Calculated properties

| Formula | Space group | System | Method | Calculated Eg^dir [eV] | lab value |
|---|---|---|---|---|---|
| rock-salt SrSe | Fm-3m | +2.4% uniaxial strain along [001] | PBE0 | 4.469 | unstrained SrSe (NaCl type, Fm-3m): smallest direct gap = 4.47 eV (single crystal, 2 K, direct gap at X point) |
| Pb2HfTiO6 | P4mm | - | DFT-HSE06 | 4.009 | - |
| LaYO3 | P3m1 | - | PBE0 | 6.785 | - |
| AlAsBN | R3m, rhombohedral | biaxial ε∥ = -0.75%, (0001) plane | HSE06@PBE | 1.400 | - |
| tungsten dioxydifluoride | Pmc21, orthorhombic | biaxial ε∥ = +2%, (100) plane | HSE06@PBE | 4.980 | - |
| Al2GaInN4 | Pm, monoclinic | +2.25% biaxial (010) strain at constant perpendicular cell length | HSE06@PBE | 2.508 | - |
| MoO4W | P-6m2, hexagonal | biaxial ε∥ = -2%, (0001) plane | HSE06@PBE | 2.196 | - |
| Ta2O5 | I4/mmm | - | SCAN | 2.053 | Ta2O5 (Amm2): band gap = 4.0 eV (powder, diffuse reflectance) |